Calculations on Au replacing Co (next to 10 Co and 2 Cu) in monoclinic Co6Cu in C2/m, monoclinic (1 of 30 replaced) with DFT-PBEsol yield an electronic density of states near the Fermi level (within about 0.4 eV) of 1.035 states/eV per atom, a spin polarisation near the Fermi level of -63.88 %, a total magnetic moment per cell of 46.79 Bohr magnetons and a maximum local spin moment of 1.671 Bohr magnetons.
Calculations on the (11-20) surface plane of rhombohedral Rb4PtAs2 in R-3m, rhombohedral (5.8 Å thick film) with DFT-r2SCAN yield a WF of 1.40 eV.
With DFT-HSE06, we obtain for rhombohedral CoPt2Al4 in R-3m, rhombohedral (remark: doubtful: it includes the strain energy of another functional's geometry) a formation energy from the elements of -0.96 eV atom⁻¹.
With rVV10, we obtain for the (010) surface plane of monoclinic SrSO3 in P2_1/m, monoclinic (10.5 Å thick film) an electron affinity χ of 1.93 eV.
With LDA (VWN), we obtain for cubic Pd2Si in Fm-3m, cubic an electronic density of states near the Fermi level (within about 0.4 eV) of 0.482 states/eV per atom.
With LDA+U, we obtain for the (10-10) surface plane of rhombohedral VMoF6 in R-3, rhombohedral (7.4 Å thick film) a magnetic moment of 0.62 μB per atom.
Calculations on Tl substituting for Ga in Ti2GaC MAX phase in P63/mmc (1 in 8) with DFT-HSE06 yield an electronic density of states near the Fermi level (within about 0.4 eV) of 0.259 states/eV per atom.
With DFT-r2SCAN, we obtain for tetragonal Zr5RhZn4 in P4/mmm, tetragonal an a-axis lattice constant of 3.333 angstrom and a unit-cell edge length c of 16.39 angstrom.
With PET-OMat-S (machine-learned potential), we obtain for Mo2CoNi2Si4 in Imm2 a VRH shear modulus G of 49.46 GPa, a Young's modulus (Voigt–Reuss–Hill average) of 135.3 GPa, a highest phonon frequency at q = 0 for the cell used in the calculation of 363.5 1/cm, a VRH Poisson's ratio of 0.367, a longitudinal acoustic velocity (polycrystalline average) of 6.138 km/s and a transverse wave speed cT in a polycrystalline solid of 2.810 km/s.
With r2SCAN+rVV10, we obtain for the (110) surface plane of cubic MgRuNiAl in F-43m, cubic (16.8 Å thick film) a WF of 4.46 eV.
With HSE12s, we obtain for La replacing Sr in monoclinic SrPt3P in C2/m, monoclinic (1 of 6 replaced) (remark: doubtful: the cells may differ in a second way, such as a distortion that only some of them made, so their differences needn't come from the stated change) an electronic density of states near the Fermi level (within about 0.4 eV) of 0.264 states/eV per atom.
With DFT-PBEsol, we obtain for tetragonal Gd2CoAl4Ge2 in I4/mmm, tetragonal an a-axis lattice constant of 4.104 angstrom, a unit-cell edge length c of 19.44 angstrom, a volumetric mass density of 6.358 g cm⁻³, a mean NN distance of 2.613 angstrom and a closest atom–atom distance of 2.417 angstrom. Measurements on it find a = 4.139, c = 19.543 Å (295 K, powder X-ray diffraction).
Calculations on the (11-20) surface plane of rhombohedral Y4CuZn2Ga in R-3m, rhombohedral (7.4 Å thick film) with DFT (LDA) (remark: doubtful: it includes the strain energy of another functional's geometry) yield a surface energy σ of 1.24 J/m^2.
With DFT-PBEsol, we obtain for Cs2PbCl2At2 in I4/mmm a cell volume per atom of 43.7 Å^3/atom.
Calculations on P substituting for S (next to 1 Zn) in Zn2In2S5 in R3m (1 in 20) with rVV10 (remark: doubtful: the moment doesn't fit the electron count, so bands are partly filled on this k-mesh) yield a total magnetic moment per cell of 0.558 Bohr magnetons and a maximum local spin moment of 0.139 Bohr magnetons.
With DFT-HSE06, we obtain for a neutral Ca vacancy (16-fold site) in monoclinic Ca3Ni6Cu2Al in C2/m, monoclinic (relative to the pure elements, supercell of 36 atoms) (remark: doubtful: it includes the strain energy of another functional's geometry) a ΔEf of 1.90 eV.
Calculations on a free-standing 2D crystal of tetragonal CoTe in P4/nmm, tetragonal (layer number N = 1) with r2SCAN+rVV10 yield a mean NN distance of 2.457 angstrom, a height difference Δz between the highest and lowest atoms of 3.240 angstrom and an a-axis lattice constant of 3.694 angstrom.
Calculations on orthorhombic V4Ni2P3 in Amm2, orthorhombic with DFT-PBEsol yield an a-axis lattice constant of 3.342 angstrom, a unit-cell edge length b of 10.47 angstrom, a unit-cell edge length c of 5.989 angstrom, a volumetric mass density of 6.562 g cm⁻³, a mean NN distance of 2.313 angstrom and a closest atom–atom distance of 2.234 angstrom.
With DFT-HSE06, we obtain for a neutral interstitial O atom in tetragonal YAl6 in P4/nbm, tetragonal (cell size N_atoms = 28) an electronic density of states near the Fermi level (within about 0.4 eV) of 0.219 states/eV per atom.
Calculations on Ti substituting for Sc (site 1 of 3) in MgSc3Pt2 in Pmc21 (1 in 12) with DFT-PBEsol yield an energy of substitution of 0.79 eV.
Calculations on a neutral Mo vacancy (next to 5 S and 1 Te) in a sheet of Mo3S5Te (cell size N_atoms = 27) with HSEsol (remark: doubtful) yield a theoretical largest energy gap near the Fermi level of 0.409 eV, a theoretical electronic gap between occupied and empty levels of 0.409 eV and a total magnetic moment per cell of 2 Bohr magnetons.
With DFT-PBEsol, we obtain for a neutral Al antisite on the Ga site (site 1 of 3) in orthorhombic Ga3AlN4 in Fmm2, orthorhombic (cell size N_atoms = 32) a theoretical largest energy gap near the Fermi level of 2.353 eV and a theoretical electronic gap between occupied and empty levels of 2.353 eV. When Al0.25Ga0.75N (alloy, amorphous) is measured, the optical gap is 4.1 eV (film, from transmission cutoff near 300 nm, UV-visible transmission).
Calculations on the (110) surface plane of orthorhombic Pd3InSn2 in Cmcm, orthorhombic (12.2 Å thick film) with HISS yield a WF of 4.40 eV.
Calculations on a sheet of LiZnCl3 in Cmc21 (1 layer) with r2SCAN+D3(BJ) yield an ionization energy of 8.17 eV.